{"compound": "TiCo6Pt5", "space_group": "#65", "system": "constrained to the TiCo6Al5 lattice", "method": "DFT-PBEsol", "calculated band gap [eV]": 0.0}
{"compound": "Cu3SbS4", "space_group": "#215", "system": "P-42m ordered phase", "method": "hybrid DFT (HSE06)", "remark": "doubtful: a label or description may not fit the structure that was computed", "calculated band gap [eV]": 0.0, "experiment": "Cu3SbS4 (famatinite, I-42m): band gap = 0.74 eV (298 K)"}
{"compound": "PbMg2S3", "space_group": "#156", "method": "hybrid DFT (HSE06)", "calculated band gap [eV]": 2.2}
{"compound": "Pb2Cr3As2O2", "space_group": "#119", "system": "(001) in-plane biaxial strain of -3%", "method": "DFT (LDA)", "calculated band gap [eV]": 0.0}
{"compound": "MoRu", "space_group": "#221", "method": "SCAN", "calculated band gap [eV]": 0.0, "experiment": "Mo0.5Ru0.5 (alloy): band gap = 0 eV (a metal, no gap)"}
{"compound": "LaYScAlO6", "space_group": "#146", "system": "under uniaxial strain of -1.5% in the [11-20] direction", "method": "hybrid DFT (HSE06)", "calculated band gap [eV]": 6.0}
{"compound": "ScSiO", "space_group": "#166", "method": "MS1", "calculated band gap [eV]": 0.5}
{"compound": "Ba2IrO4", "space_group": "#139", "system": "(001) in-plane biaxial strain of -1%", "method": "HISS+SOC", "calculated band gap [eV]": 0.0, "experiment": "Ba2IrO4 (I4/mmm): band gap = 0.11 eV (film, 295 K, optical absorption edge)"}
{"compound": "PbNi2Cl6", "space_group": "#162", "method": "DFT (r2SCAN)", "calculated band gap [eV]": 1.9}
{"compound": "alpha-quartz GeO2", "system": "under uniaxial strain of -1% in the [0001] direction", "method": "hybrid DFT (HSE06)", "calculated band gap [eV]": 5.5, "experiment": "unstrained GeO2 (hexagonal, quartz type, P3121): band gap = 6.6 eV"}
{"compound": "TiSiC2", "space_group": "#115", "method": "hybrid DFT (HSE06)", "calculated band gap [eV]": 1.6}
{"compound": "O3-NaScO2", "space_group": "R-3m", "system": "+4.5% shear strain between [0001] and [1-100]", "method": "hybrid DFT (HSE06)", "calculated band gap [eV]": 5.8}
{"compound": "AuCl3", "space_group": "#14", "system": "(001) in-plane biaxial strain of +1.5%", "method": "evGW0@r2SCAN", "calculated band gap [eV]": 3.6}
{"compound": "Zn2CuGaSe4", "space_group": "Amm2", "method": "hybrid DFT (HSE06)", "calculated band gap [eV]": 0.2}
{"compound": "IrCo2AgAl4", "space_group": "#166", "method": "HISS", "calculated band gap [eV]": 0.0}
{"compound": "Cd6MgZnS6Se2", "space_group": "#42", "system": "(010) in-plane biaxial strain of +1.2%", "method": "DFT (r2SCAN)", "calculated band gap [eV]": 1.5}
{"compound": "Al2BN2As", "space_group": "#156", "system": "constrained to the Al2BN2P lattice", "method": "HSEsol", "calculated band gap [eV]": 0.0}
{"compound": "Ag2POF5", "space_group": "#44", "method": "hybrid DFT (HSE06)", "calculated band gap [eV]": 3.8}
{"compound": "RbHgNO3Cl2", "space_group": "#194", "system": "constrained to the CsHgNO3Cl2 lattice", "method": "hybrid DFT (HSE06)", "calculated band gap [eV]": 4.8}
{"compound": "CaLi4As2", "space_group": "#12", "system": "constrained to the CaLi4P2 lattice", "method": "WC", "calculated band gap [eV]": 0.8}
{"compound": "SrSnSb2O8", "space_group": "#12", "method": "GW (G0W0@r2SCAN)", "calculated band gap [eV]": 3.8}
{"compound": "Eu2H3Br", "space_group": "#164", "method": "WC", "calculated band gap [eV]": 0.0}
{"compound": "Sr2CuWO6", "space_group": "#12", "method": "HSEsol", "calculated band gap [eV]": 3.0}
{"compound": "Ba2ZrPbO6", "space_group": "#123", "method": "hybrid DFT (HSE06)", "calculated band gap [eV]": 1.6}